formula	symmetry	theory	volume [Å³/atom]	lab value
cadmium thioindate	R-3m	HSE06+D3	21.9	CdIn2S4 (Fd-3m): volume = 22.48 Å³/atom (diffraction)